compound & space group & system & theory & remark & calculated energy band gap [eV] & experimental value \\
\hline
Ti6O & P-31m & +1.2% uniaxial strain along [0001] & PBEsol+DMFT & - & 0.00 & - \\
TaInSeCl4 & C2 & - & HSE06 & - & 2.34 & - \\
SnCo3Ge2 & P6/mmm & - & HSE06 & - & 0.00 & - \\
CsRbAuF6 & Cm & +3% biaxial strain parallel to (010) & HSE06 & - & 0.00 & - \\
CuC2N2S2 & P-1 & - & rVV10 & not the ground state & 0.16 & band gap 1.3 eV (triclinic chain structure, powder, diffuse reflectance) \\
Ca4PbTe5 & I4/mmm & +5.4% shear strain between [100] and [001] & HSE06 & - & 1.69 & - \\
CrIr3 & P2/m & - & MS1 & not the ground state & 0.00 & - \\
CsBrF6 & R-3m & +2.25% biaxial strain in the (11-20) plane & HISS+SOC & - & 5.66 & - \\
B2 AlPt & Pm-3m & - & LDA & - & 0.00 & AlPt (cubic chiral B20 (FeSi type), P213): band gap 0 eV (metallic, no gap) \\
ZrMoN & P31m & - & OFR2 & - & 0.00 & - \\
ordered Sn0.5Si0.5O2 & P222_1 & - & HSE06 & - & 4.76 & - \\
CdZn2Se3 & P3m1 & under an applied pressure of 3 GPa & QSGW & - & 2.59 & - \\
ordered Al0.5In0.5Pt & Cmcm & - & HSE06 & - & 0.00 & - \\
Ga2Al2AsBi3 & P3m1 & fixed Ga2Al2AsSb3 cell & HSE06 & - & 0.00 & - \\
K2BaMoWO8 & R3m & - & evGW@r2SCAN & - & 7.66 & - \\
ZrVSb & I4/mmm & - & HSE12s & - & 0.00 & - \\
rhombohedral Al4C3 & R-3m & shear strain of +3.38% between the [1-100] and [0001] directions & PBEsol & - & 1.20 & unstrained Al4C3 (R-3m): band gap 2.3 eV (single crystal, optical absorption) \\
HfTi3Ge2C6 & P3m1 & - & HSE06 & - & 1.58 & - \\
Au2AgIn2Sn & P-4m2 & -0.75% biaxial strain in the (001) plane & LDA & - & 0.00 & - \\
LuAlSi & Cmcm & - & optB86b-vdW & - & 0.00 & - \\
Rb2O & R-3m & - & PBE0 & - & 1.92 & - \\
Ga3BiSe4Te2 & Cm & fixed BiSb3Se4Te2 cell & rVV10 & doubtful: the gap is so narrow that the bands may be crossed or inverted & 0.03 & - \\
4H-SnS2 & - & under an applied pressure of 1.5 GPa & r2SCAN0 & - & 2.87 & SnS2 (4-layer polytype, P63mc) at ambient pressure: band gap 2.22 eV (optical absorption) \\
BeAg2GeSe4 & I-4 & - & SCAN+rVV10 & - & 0.96 & - \\